First-principles data

## iron selenide in P4/nmm, tetragonal, two-dimensional crystal, 3-layer-thick film
RPBE results
remark: doubtful
work function Φ: 4.25 eV
experiment: FeSe (P4/nmm): work function = 5.05 eV (on the (001) face, by laser photoemission, on a cleaved crystal)

## NaSc3HgSb2As2 in Cmm2, orthorhombic
DFT (PBE) results
formation energy: -0.41 eV atom⁻¹

## rock-salt potassium hydride
PET-OMAD-S (machine-learned potential) results
speed of sound (longitudinal, polycrystalline): 4.338 km s⁻¹
polycrystalline shear wave velocity: 2.670 km s⁻¹
ΘD (elastic): 312.9 K

## Mg4GeSnO8 in P3m1
LAK results
calculated widest band gap in the vicinity of the Fermi level: 3.335 eV
calculated occupied-unoccupied gap: 3.335 eV

## rock-salt lanthanum monoselenide (110) surface in Fm-3m, cubic, 8.5 Å thick film
DFT (PBEsol) results
work function Φ: 2.57 eV

## NiHfO3 in R-3, rhombohedral
r2SCAN meta-GGA results
net spin moment: 0.40 Bohr magnetons per atom

## SiO2 in P21, (100) surface, 4.4 Å film
PBE0@PBE results
calculated bandgap: 8.00 eV
experiment: bulk SiO2 (quartz, P3121): band gap = 9.0 eV (approximate)

## Bi2O2Se in I4/mmm, (101) surface, 7.4 Å film
SevenNet-l3i5 (machine-learned potential) results
E_surf: 0.37 J/m²

## HfSnSe2Te2 in Pm, monoclinic
PBE+D3(BJ) results
formation energy: -0.62 eV atom⁻¹

## MgLa2TiO6 (010) surface in P2_1/c, monoclinic, 11.1 Å thick film
DFT (PBE) results
electron affinity (EA): 2.75 eV

## ordered NiGe0.5Si0.5 (010) surface in Pmc2_1, orthorhombic, 11.2 Å thick film
DFT (PBEsol) results
remark: doubtful
density of states at the Fermi energy: 0.579 states/eV per atom

## W3Ge2Si4 (010) surface in C2/m, monoclinic, 6.8 Å thick film
DFT-LDA results
E_surf: 2.39 J/m²

## Heusler MnCo2Si (110) surface, 3.9 Å thick film
DFT (PBEsol) results
E_surf: 2.48 J/m²

## RbAuI3 (100) surface in C2/m, monoclinic, 11.7 Å thick film
HSE06@PBE results
calculated Eg^dir: 1.387 eV

## TaMoCN in P3m1, trigonal, bismuth substitutional on tantalum (next to 6 C), 1 in every 8 substituted
DFT (PBE) results
substitution energy E_sub: 7.03 eV

## MgPbSeTe in R3m, (11-20) surface, 8.5 Å film
r2SCAN meta-GGA results
valence band maximum below the vacuum level: 5.26 eV